Simulation summary

- CdHg3Zn4Se8 (space group P3m1), under biaxial strain of +0.8% in the (10-10) plane: r²SCAN mean atomic volume 26.1 A^3/atom
- SbNSe (space group P21/c), under biaxial strain of -1% in the (001) plane: rev-vdW-DF2 mean atomic volume 30.6 A^3/atom
- C16H8F6O6S2 (space group P-1), P = 3 GPa: r²SCAN+D4 mean atomic volume 9.6 A^3/atom [observed: C16H8F6O6S2 (P-1) at ambient pressure: volume = 11.34 Å³/atom (100 K, diffraction)]
- Mo6Al7 (space group R-3m), uniaxial [0001] strain of -1%: PET-OMAD-S (machine-learned potential) mean atomic volume 14.5 A^3/atom
- BaMgCu (space group P4/nmm), under biaxial strain of +2% in the (001) plane: PBEsol mean atomic volume 28.2 A^3/atom
- SnGeTe2 (space group P4/mmm): rVV10 mean atomic volume 31.4 A^3/atom
- Pb5SnS3Te3 (space group P3m1), uniaxial [0001] strain of -2.4%: r²SCAN mean atomic volume 29.9 A^3/atom
- Ba4NiP (space group P2/m): r²SCAN mean atomic volume 47.7 A^3/atom